Simulation summary

## VTa2NbC4 (space group #25), -2.25% uniaxial strain parallel to [100]
r2SCAN meta-GGA results
mean atomic volume: 10.6 Å3/atom

## Zr2MoRu3Si3 (space group #38), -0.75% biaxial strain parallel to (001)
PET-OMAD-S (machine-learned potential) results
mean atomic volume: 14.8 Å3/atom

## Hf2TiN3 (space group #12), +3.6% uniaxial strain parallel to [001]
DFT (PBE) results
electronic density of states near the Fermi level (within about 0.4 eV): 0.371 states/eV per atom
strain energy: 14.95 meV/atom
stress along the uniaxial loading direction (positive for tension): 12.05 GPa

## ordered EuSe0.5Te0.5 (space group #166)
DFT (PBE) results
magnetization M: 3.49 Bohr magnetons per atom

## ordered AlSe0.5S0.5 (space group #187)
PET-MAD-S 1.6+D3(BJ) (machine-learned potential) results
bulk modulus K: 42 GPa

## IrCo2Si6 (space group #164)
SevenNet-l3i5 (machine-learned potential) results
elastic modulus C44: 29.50 GPa
ν_VRH: 0.443
polycrystalline longitudinal sound velocity: 5.423 km/s
aggregate shear-wave velocity V_S: 1.733 km/s
elastic-constant Debye temperature T_D: 245.9 K

## rutile zinc fluoride, +2.25% shear, axes [001] and [100]
PBE+D3(BJ) results
strain energy: 0.643 meV/atom
shear stress: 0.754 GPa

## Hf3WTi2N6 (space group C2/m)
optB88-vdW results
electronic density of states near the Fermi level (within about 0.4 eV): 0.446 states/eV per atom

## InAl2Sb3 (space group #156), +1.5% uniaxial strain parallel to [1-100]
DFT (PBEsol) results
strain energy: 1.544 meV/atom
stress along the uniaxial loading direction (positive for tension): 1.013 GPa

## GaAlS3 (space group #9), -0.75% biaxial strain parallel to (001)
DFT (PBE) results
average electron effective mass: 0.39 m₀

## VTaNb2N4 (space group #156), 9% unlike-species pairs, P3m1 ordering
r2SCAN meta-GGA results
mean atomic volume: 10.3 Å3/atom

## AlBN2 (space group #156)
r2SCAN meta-GGA results
mean atomic volume: 8.2 Å3/atom

## SiC3O8 (space group P3m1)
DFT (PBE) results
hole effective mass (harmonic mean over directions): 1.478 m₀

## vanadium monotelluride (space group #63)
DFT (PBEsol) results
largest local magnetic moment (spin contribution): 1.896 μ_B

## tantalum (space group #229), +0.5% biaxial strain parallel to (001)
EAM (force field) results
mean atomic volume: 18.1 Å3/atom
measured: unstrained Ta (Im-3m): volume = 18.06 Å³/atom (diffraction)

## rutile titanium dioxide, -3% biaxial (001) strain at constant perpendicular cell length
HSEsol results
calculated band gap: 3.40 eV
measured: unstrained TiO2 (rutile, P42/mnm): band gap = 3.0 eV (bulk)